First-principles data

FeB-type TiSi (space group Pnma), (100) surface, 16.3 Å film by r2SCAN => WF 2.87 eV
(001)-oriented Ru₂Pt surface (space group Immm, #71), 12.2 Å film by PBE => WF 4.30 eV
(0001)-oriented trigonal tellurium surface, 9.9 Å film by HSE06 => WF 4.67 eV; vs experiment: Te (A8, P3121): work function = 4.76 eV (photoelectric)
(001)-oriented B20 manganese silicide surface, 6.7 Å film by PBEsol => WF 4.37 eV
(100)-oriented PdZnAl₄ surface (space group I422, #97), 6.2 Å film by PBE => WF 4.40 eV
(010)-oriented WMo₄ surface (space group Fmmm, #69), 8.9 Å film by PBEsol => WF 4.75 eV
(100)-oriented CuSn₄AuBi₄ surface (space group C2, #5), 13.2 Å film by PBEsol => WF 4.16 eV
fluorite-type CoSi2 (space group Fm-3m), (111) surface, 15.3 Å film by AM05 => WF 5.00 eV; vs experiment: CoSi2 (Fm-3m): work function = 4.77 eV (photoemission in ultrahigh vacuum)
(100)-oriented orthorhombic platinum monosilicide surface (space group Pnma, #62), 8.5 Å film by PBE => WF 4.93 eV; vs experiment: PtSi (Pnma): work function = 5.4 eV (approximate mid-value of reported values)
(100)-oriented NiCu₆ surface (space group C2/m, #12), 12.4 Å film by r2SCAN => WF 4.62 eV
vanadium(IV) sulfide, neutral sulfur-on-vanadium antisite in a sheet, 36-atom cell by PBEsol => WF 5.52 eV
Ag2Se (space group P212121), (001) surface, 15.4 Å film by r2SCAN => WF 5.24 eV